First-principles data

| formula | symmetry | system | measured | method | remark | result |
|---|---|---|---|---|---|---|
| InGaAlP3 | No. 8 | - | - | HSE06@PBE | - | theoretical band gap 2.2 eV |
| ZrSn2S6 | No. 12 | - | - | GLLB-SC | - | theoretical Eg (direct) 2.055 eV |
| PtTe2 | P-3m1 | on the lattice of VTe2 | - | PBE+D3(BJ) | - | c-axis resistivity–mean free path product 10.31 10⁻¹⁶ Ω m² |
| rock-salt ScN | No. 225 | - | Debye temperature 721 K | DFT (PBE) | - | Poisson's ratio νH in the Hill approximation 0.189; vL (polycrystal) 9.815 km s⁻¹; polycrystalline shear wave velocity 6.080 km s⁻¹; elastic Debye temperature θD 884.9 K |
| H2YGaO4 | No. 6 | -3% biaxial strain parallel to (001) | - | PET-MAD-S 1.6 (machine-learned potential) | - | ΔE vs. the undeformed cell 11.60 meV per atom; mean in-plane stress σ∥ (positive = tensile) -6.749 GPa |
| HfZrNi6 | No. 187 | - | - | DFT (PBE) | - | heat of formation -0.5 eV atom⁻¹ |
| wurtzite SiC | - | initially wurtzite | SiC (β (cubic), F-43m): bulk modulus 224 GPa | EDIP (force field) | - | incompressibility 226 GPa |
| In2Sb2S3Te3 | Cm | - | - | DFT (PBEsol) | doubtful | harmonic average of the effective mass of holes over crystal directions 0.434 m0 |
| ZrNiSi2 | Pmn21 | -1% biaxial strain in the (001) plane | - | DFT (PBEsol) | - | lattice parameter a 3.810 Å; unit-cell parameter b 5.588 Å; lattice parameter c 5.224 Å; density 6.153 g/cm^3; ⟨dNN⟩ 2.430 Å; minimum distance from Zr to its nearest neighbors 2.701 Å |
| CaCuHfO4 | No. 107 | - | - | DFT (PBEsol) | - | heat of formation -2.5 eV atom⁻¹ |
| Pb3C2Ge | P63mc | - | - | rev-vdW-DF2 | - | heat of formation 1.2 eV atom⁻¹ |
| Hg2Mg4Se3Te3 | P3m1 | - | - | PET-MAD-S 1.6 (machine-learned potential) | - | incompressibility 42 GPa |
| GaAlO3 | R3c | +1.5% biaxial strain in the (0001) plane | - | PET-OMat-S+D3(BJ) (machine-learned potential) | - | atomic volume 9 Å³ per atom |
| Fe2Pt2PdNi | No. 8 | - | - | PET-OMat-S (machine-learned potential) | without LO-TO splitting | top zone-centre optical mode 254 cm-1 |
| Ti2NbPt | No. 225 | - | - | PET-OMat-S (machine-learned potential) | - | atomic volume 16 Å³ per atom |
| Ta3Cr3N4 | P4mm | on the lattice of Ta3W3N4 | - | DFT (PBEsol) | doubtful | magnetic moment per atom 0.1 μ_B/atom |
| GaAlNSb | Pmm2 | - | - | DFT (PBEsol) | - | electronic density of states near the Fermi level (within about 0.2 eV) 0.304 states/eV per atom; avg. Fermi velocity vF 7.595 10⁵ m/s |
| SnGe3Si2N8 | No. 6 | - | - | MACE-MPA-0 (machine-learned potential) | - | lowest Γ-point phonon frequency excluding acoustic modes (imaginary reported as negative) 88.98 cm-1 |
| 2H-CuInO2 | - | -3.6% (0001) biaxial strain, out-of-plane dimension fixed | unstrained CuInO2 (3-layer polytype, R-3m): highest zone-centre phonon 678 cm⁻¹ (powder, Raman) | r2SCAN+rVV10 | without LO-TO splitting | top zone-centre optical mode 794 cm-1 |
| Pb2HfTiO6 | Pmm2 | - | - | PBE+U | - | theoretical Eg (direct) 2.617 eV |
| Sc4Se3Te3 | No. 8 | - | - | PBE+D3(BJ) | - | heat of formation -1.3 eV atom⁻¹ |
| WPt | No. 51 | -2% biaxial strain parallel to (100) | - | DFT-LDA | - | atomic volume 14 Å³ per atom |
| Pb2FeN2 | No. 139 | - | - | rev-vdW-DF2 | - | density 8.780 g/cm^3; ⟨dNN⟩ 2.089 Å; lattice parameter a 3.351 Å; lattice parameter c 16.78 Å; average distance from the Fe site to its 2 nearest neighbors 1.821 Å |
| α-CsPbI3 | - | - | - | r2SCAN+rVV10 | - | theoretical band gap 1.8 eV |
| Zn4TeSe2S | No. 111 | - | - | DFT (PBEsol) | - | density 5.251 g/cm^3; ⟨dNN⟩ 2.412 Å; lattice parameter a 5.677 Å; lattice parameter c 5.683 Å; average distance from the Zn site to its 4 nearest neighbors 2.461 Å |
| Co3NiSi8 | No. 166 | +1% uniaxial deformation along [11-20] | - | DFT (PBE) | - | atomic volume 13 Å³ per atom |
| Au | No. 229 | - | - | DFT-LDA | - | lattice parameter a 3.214 Å |
| A15 Cr3Si | - | - | volume 11.81 Å³/atom (diffraction) | PET-OMat-S (machine-learned potential) | - | atomic volume 11 Å³ per atom |
| PbOSe | No. 198 | - | - | optB88-vdW | - | atomic volume 20 Å³ per atom |
| Ru2CoIrSi8 | No. 166 | - | - | SevenNet-0 (machine-learned potential) | - | elastic modulus C11 150.9 GPa; elastic modulus C12 159.2 GPa; elastic modulus C13 171.1 GPa; elastic modulus C33 263.9 GPa; elastic modulus C44 16.74 GPa |
| Li6CoMnN4 | No. 23 | - | - | WC | doubtful | electronic density of states near the Fermi level (within about 0.4 eV) 0.407 states/eV per atom; Hill shear modulus 72.70 GPa; aggregate Young's modulus Y (VRH) 178.9 GPa; Poisson's ratio νH in the Hill approximation 0.231; vL (polycrystal) 7.913 km s⁻¹; polycrystalline shear wave velocity 4.682 km s⁻¹ |
| ZnSiN2 | No. 156 | +0.75% shear, axes [11-20] and [1-100] | - | PBE0@PBE | - | theoretical band gap 2.7 eV |